Within HSEsol, CaLaPdCu (Amm2) is found to have a D(E) averaged from about 0.2 eV below to about 0.2 eV above E_F of 0.557 states/eV per atom and a mean carrier speed at the Fermi energy of 4.314 10⁵ m/s.
Within LDA, MoVCu2Ge4 (P4mm) (remark: doubtful: it includes the strain energy of another functional's geometry) is found to have a formation energy from the elements of -0.1 eV per atom.
Sc2N (P-3m1) was studied in AM05, where its min. optical phonon freq. at Γ (imag. as negative) equals 211.4 cm-1.
Mg6SSe2Te3 (Pm) (+2.4% biaxial strain in the (100) plane, other dimensions held) was studied in HSE06, where its calculated minimum direct band gap equals 2.756 eV.
MoAs2 (molybdenum diarsenide) (C2/m, #12) was studied in mBEEF, where its volume per atom equals 16 Å^3/atom. When MoAs2 (C2) is measured, the volume is 16.77 Å³/atom (diffraction).
CaZn3Al (I4mm, #107) (at 2 GPa) was studied in r2SCAN+D3(BJ)+SOC, where its D(E) averaged from about 0.2 eV below to about 0.2 eV above E_F equals 0.378 states/eV per atom.
MgSO4 (magnesium sulfate) (I-4, #82) was studied in OFR2, where its volume per atom equals 16 Å^3/atom. In the lab, MgSO4 (Pnma) shows a volume of 11.39 Å³/atom (300 K, diffraction).
Within PBEsol, ZrTiV2O8 (P1) is found to have a K_0 of 190 GPa.